DFT results

Compound & Space group & System & experiment & Method & Remark & Result \\
\hline
Zr2NiAs4 & P-4m2 & - & - & HSE12s+SOC & - & calculated band-gap energy 0.00 eV \\
tetragonal KAuC2 & P4/mmm, #123 & - & - & HSE06 hybrid DFT & - & mean atomic volume 24.3 Å³ per atom \\
TiNbGaAl & Pmmm & - & - & r2SCAN meta-GGA & - & mean atomic volume 16.0 Å³ per atom \\
monoclinic Al3GaS4Te2 & Cm, #8 & - & - & DFT-LDA & - & N(E) within ~0.2 eV of EF 0.063 states/eV per atom \\
monoclinic C4Nb5Mo3 & Cm, #8 & - & - & GGA-PBEsol & - & incompressibility 249 GPa \\
chalcopyrite CdGeP2 & I-42d, #122 & -2% biaxial strain parallel to (110) & unstrained CdGeP2 (I-42d): volume = 22.15 Å³/atom (diffraction) & HISS & - & mean atomic volume 21.5 Å³ per atom \\
cubic BaSrSn & F-43m, #216 & - & - & GGA-PBEsol & - & min. optical phonon freq. at Γ (imag. as negative) 93.19 1/cm \\
tetragonal GdNi2B2C & I4/mmm, #139 & - & - & PET-OMat-S (machine-learned potential) & without LO-TO splitting & ω_max(Γ) 1268 1/cm \\
tetragonal Ga2PN & P4/mmm, #123 & - & - & DFT-LDA & - & mean atomic volume 13.1 Å³ per atom \\
La3ScSe4O4 & C2 & - & - & MACE-MPA-0 (machine-learned potential) & - & Debye temperature ΘD from the average sound velocity 282.3 K \\
monoclinic WZrSi2 & P21/m, #11 & lattice parameters set to WTiSi2 values & - & r2SCAN meta-GGA & - & nearest-neighbor distance averaged over all atoms 2.506 Å; mean distance between the zirconium site and the 7 closest atoms 2.617 Å \\
hexagonal YZrCu2Ga2 & P-6m2, #187 & - & - & r2SCAN-L & - & mean atomic volume 17.9 Å³ per atom \\